Calculated properties

1. In3GaTe4 in Pm: r2SCAN+D3(BJ) calculated energy gap 0.60 eV
2. S₃Sb₂, nanosheet: r2SCAN+D4 calculated energy gap 1.66 eV
3. Tl2MgZnH6 in Fm-3m: PBE calculated energy gap 0.85 eV
4. Br₄K₆O in R3̄c: HSE06+D3(BJ) calculated energy gap 2.85 eV
5. Ni in Fm3̄m, ferromagnetically ordered: WC calculated energy gap 0.00 eV [measured: Ni (Fm-3m): band gap = 0 eV (a metal, no gap)]
6. ordered Ga₀.₅Al₀.₅N in Pm, +1.2% (010) biaxial strain: HSE06@PBE calculated energy gap 4.06 eV
7. 2H-CSi, +2.4% strain along [11̄00], no Poisson relaxation: PBEsol calculated energy gap 2.14 eV [measured: unstrained CSi (P63mc): band gap = 3.33 eV (optical)]
8. CaC2-type BaC₂: GW (G₀W₀@LDA) calculated energy gap 3.54 eV
9. Cs2KBiCl6 in Fm-3m: HSE06 calculated energy gap 5.00 eV [measured: optical gap = 3.35 eV (powder, diffuse reflectance)]
10. purple plague (Al₂Au), -1.6% [001] uniaxial strain: PBE+D3(BJ) calculated energy gap 0.00 eV [measured: unstrained Al2Au (Fm-3m): band gap = 0 eV (a metal, no gap)]
11. ordered Si₀.₅Sn₀.₅ in Imm2, +1.2% (001) biaxial strain: HSEsol calculated energy gap 0.23 eV
12. CdHgS2 in R3m, +1% uniaxial strain along [11-20]: PBE (remark: doubtful: the gap is so narrow that the bands may be crossed or inverted) calculated energy gap 0.11 eV
13. NaLaSn2O6 in I-42m: WC calculated energy gap 1.51 eV
14. ordered Na₀.₅Li₀.₅TaO₃ in R32: PBEsol0 calculated energy gap 5.13 eV
15. Ga₂N₃Sc in P3m1: HSE06 calculated energy gap 3.22 eV
16. NaLiS2 in P63/mmc, +1.5% biaxial strain in the (0001) plane: HSE06 calculated energy gap 2.12 eV
17. wurtzite BeTe, -0.75% (0001) biaxial strain: GW (G₀W₀@PBEsol) (remark: doubtful: the step to a band edge, which was taken from another method's bands, may not hold here) calculated energy gap 2.86 eV [measured: unstrained BeTe (zinc blende, F-43m): band gap = 2.8 eV (300 K, indirect, optical reflection)]
18. FeCo2Si6 in P-3m1, -2% uniaxial strain along [0001]: PBE calculated energy gap 0.00 eV
19. cubic BaCl2 in Fm-3m: GW (G₀W₀@PBE) calculated energy gap 7.80 eV
20. HfO₄Sn in Cmmm, -1% [001] uniaxial strain: PBE0@PBE calculated energy gap 4.70 eV
21. TaSbO5 in Pm: PBE (remark: doubtful) calculated energy gap 1.03 eV
22. Pb₂Si in Imm2, -0.75% [100] uniaxial strain: r²SCAN calculated energy gap 0.00 eV
23. HfSi2N4 in Pm: LDA calculated energy gap 2.35 eV
24. In₂SSe₂ in P3̄m1, +1% (0001) biaxial strain: HSE06 calculated energy gap 0.73 eV